Formula & Symmetry & System & Theory & Remark & V/N [Å^3/atom] & experiment \\
\hline
SbRh3 & Pm-3m & -2.4% biaxial strain in the (001) plane & HSE06 hybrid DFT & - & 14 & - \\
BaAu3Si & R3m, rhombohedral & - & OFR2 & - & 23 & - \\
CdHg6S7 & R3m, rhombohedral & - & DFT (PBEsol) & - & 25 & - \\
LaZrGe & Fmmm, orthorhombic & - & DFT (PBEsol) & - & 24 & - \\
Ba2ZnGe & Amm2, orthorhombic & - & r2SCAN meta-GGA & - & 34 & - \\
Mn4Fe2AlPb & I4/mmm, tetragonal & - & r2SCAN meta-GGA & doubtful & 15 & - \\
Nb2MoIn9 & Fmmm, orthorhombic & - & r2SCAN meta-GGA & - & 21 & - \\
SrAg4In & F-43m, cubic & - & DFT (PBEsol) & - & 21 & - \\
Ruddlesden-Popper Ba2SnO4 & I4/mmm, tetragonal & - & DFT-LDA & - & 16 & volume 16.17 Å³/atom (diffraction) \\
Ti3VC2As2 & P3m1, trigonal & - & DFT (PBEsol) & - & 13 & - \\
Ta5VPd4 & Cmmm, orthorhombic & - & PET-MAD-S 1.6 (machine-learned potential) & - & 16 & - \\
TaNbPt2S6Se2 & Cm, monoclinic & - & HSE06+D3(BJ) & - & 18 & - \\
KNa2Sc3Se6 & Cm & - & r2SCAN meta-GGA & - & 24 & - \\
zinc blende InN & - & at a pressure of 5 GPa & HSE06 hybrid DFT & - & 15 & InN (P63mc) at ambient pressure: volume 15.39 Å³/atom (diffraction) \\
YSc2In3Te4S2 & C2, monoclinic & - & MACE-MPA-0 (machine-learned potential) & - & 30 & - \\
ZrPt2S4Se2 & Cm, monoclinic & - & SCAN+rVV10 & - & 21 & - \\
HfAlS & P4/nmm, tetragonal & - & rev-vdW-DF2 & - & 18 & - \\
MgZnSe2 & R3m, rhombohedral & - & DFT (PBEsol) & - & 24 & - \\
Ca2LaS3 & P-3m1 & - & r2SCAN meta-GGA & - & 24 & - \\
Sc6GaN7 & Immm & - & MACE-MPA-0 (machine-learned potential) & - & 11 & - \\
Pd7In & I4/mmm, tetragonal & +2% [100] uniaxial strain & r2SCAN meta-GGA & - & 15 & - \\
AgCdGaTe3 & P1, triclinic & - & SOGGA & - & 31 & - \\
HfNi5 & Cmmm, orthorhombic & -3% isotropic strain within the (100) plane & DFT (PBEsol) & - & 11 & - \\
VS2 & R3m, rhombohedral & - & HSE06+D3(BJ) & - & 16 & - \\